{"compound": "Sb₄As₃I₃", "space_group": "C2/m", "system": "biaxial ε∥ = +1%, (001) plane", "method": "PBE+D3(BJ)", "volume [Å^3/atom]": 29.9}
{"compound": "GeSnS3Se", "space_group": "P3m1", "system": "-1.5% biaxial strain in the (0001) plane", "method": "PBE+D3(BJ)", "volume [Å^3/atom]": 21.2}
{"compound": "Ti₅Ge₃", "space_group": "P6₃/mcm", "system": "under uniaxial strain of -2% in the [11̄00] direction", "observed": "unstrained Ti5Ge3 (P63/mcm): volume 16.06 Å³/atom (diffraction)", "method": "GGA-PBEsol", "volume [Å^3/atom]": 15.5}
{"compound": "Ti₄BNS₂", "space_group": "P3̄m1", "method": "GGA-PBEsol", "volume [Å^3/atom]": 12.3}
{"compound": "rhenium", "space_group": "P6₃/mmc", "method": "EAM (force field)", "volume [Å^3/atom]": 14.8}
{"compound": "rocksalt indium monotelluride", "system": "biaxial ε∥ = -3.6%, (001) plane", "observed": "unstrained InTe (Fm-3m): volume 29.22 Å³/atom (diffraction)", "method": "PBE+D3(BJ)", "volume [Å^3/atom]": 28.2}
{"compound": "Ti₂Ga₂SnGe", "space_group": "P4mm", "system": "biaxial ε∥ = -1.2%, (001) plane", "method": "MACE-MPA-0 (machine-learned potential)", "volume [Å^3/atom]": 17.7}
{"compound": "copper antimony ditelluride", "space_group": "R3m", "method": "LDA", "volume [Å^3/atom]": 30.3}
{"compound": "Zr₂CN", "space_group": "P4/mmm", "method": "GGA-PBE", "volume [Å^3/atom]": 12.5}
{"compound": "Y4AlN5", "space_group": "R-3m", "method": "SevenNet-l3i5 (machine-learned potential)", "volume [Å^3/atom]": 13.6}
{"compound": "Se₂MoO₉", "space_group": "Cmmm", "system": "P = 9 GPa", "method": "GGA-PBEsol", "volume [Å^3/atom]": 12.3}
{"compound": "PdAuSn₈", "space_group": "C222", "system": "biaxial ε∥ = -1.6%, (010) plane", "method": "PET-MAD-S 1.6 (machine-learned potential)", "volume [Å^3/atom]": 24.5}